Simulation summary

We ran N12 on Mg3ZnO4 in Pm-3m (+2% biaxial strain in the (001) plane) and found that its cell volume per atom is 9.4 Å³ per atom. We ran r2SCAN meta-GGA on Be2HgZnSe4 in Cm (+5.4% shear strain between [100] and [010]) (remark: without LO-TO splitting) and found that its highest-frequency Γ mode without LO–TO splitting is 510 1/cm. We ran mTASK on SnTe in P42/mmc (on the lattice of PtTe) and found that its mean Fermi speed is 8.363 10⁵ m/s. When monoclinic NbRb2CsSe3Te in Cm, #8 (+3% uniaxial strain along [010], other dimensions held) is calculated with HISS, the calculated smallest valence-to-conduction band gap at the same k-point is 2.924 eV, the strain-induced change in total energy is 2.152 meV atom⁻¹ and the uniaxial tensile stress (negative in compression) is 0.549 GPa. We ran HSE06+D3(BJ) on monoclinic PtTiSSe3 in Pm, #6 and found that its ΔEf is -0.88 eV atom⁻¹. Experiment gives Sc2MgSe4 (Fd-3m) an optical gap of 2.3 eV (a weak edge, below a stronger one near 2.8 eV, at 295 K, from a Tauc plot of absorption, on a powder). When spinel Sc2MgSe4 is calculated with evGW0@r2SCAN, the calculated band gap Eg is 2.80 eV. We ran r2SCAN+rVV10 on Ti2AsS2 in C2/m and found that its density of states within about 0.4 eV of the Fermi energy is 0.712 states/eV per atom. We ran DFT (PBEsol) on trigonal V2C in P-31m, #162 (remark: without LO-TO splitting) and found that its highest-frequency Γ mode without LO–TO splitting is 740 1/cm. We ran DFT (PBEsol) on orthorhombic FeKCsGeTe4 in I222, #23 and found that its cell volume per atom is 33.6 Å³ per atom. We ran rev-vdW-DF2 on cubic CuAu7 in Fm-3m, #225 and found that its cell volume per atom is 16.9 Å³ per atom. We ran DFT (PBEsol) on wurtzite BeO in P63mc (+3.6% uniaxial strain along [1-100]) and found that its strain-induced change in total energy is 10.09 meV atom⁻¹ and its uniaxial tensile stress (negative in compression) is 13.47 GPa. Experiment gives VNb (alloy, Im-3m) a shear modulus of 39.7 GPa (Hill average of constants from in-situ neutron diffraction), a Young's modulus of 109.7 GPa (Hill average of constants from in-situ neutron diffraction) and a Poisson's ratio of 0.381 (Hill average of constants from in-situ neutron diffraction). We ran DFT (PBEsol) on VNb in Cmmm and found that its density of states within about 0.2 eV of the Fermi energy is 1.539 states/eV per atom, its mean Fermi speed is 4.155 10⁵ m/s, its G_VRH is 28.76 GPa, its Young's modulus E in the Hill approximation is 82.01 GPa, its ν_VRH is 0.426 and its longitudinal acoustic velocity (polycrystalline average) is 5.338 km/s. We ran DFT (PBEsol) on orthorhombic PbHf2GeO8 in Cmm2, #35 and found that its cell volume per atom is 12.1 Å³ per atom. We ran r2SCAN meta-GGA on monoclinic Lu3AcO4Se2 in Cm, #8 and found that its static relative permittivity is 15.0. We ran DFT (PBEsol) on rhombohedral MgLiSeCl in R3m, #160 (remark: without LO-TO splitting) and found that its highest-frequency Γ mode without LO–TO splitting is 354 1/cm. We ran r2SCAN meta-GGA on orthorhombic ordered Ga0.4Al0.6As0.6Sb0.4 in Imm2, #44 (+1.5% biaxial strain in the (001) plane) and found that its lowest zone-centre optic mode frequency (negative when imaginary) is 56.22 1/cm.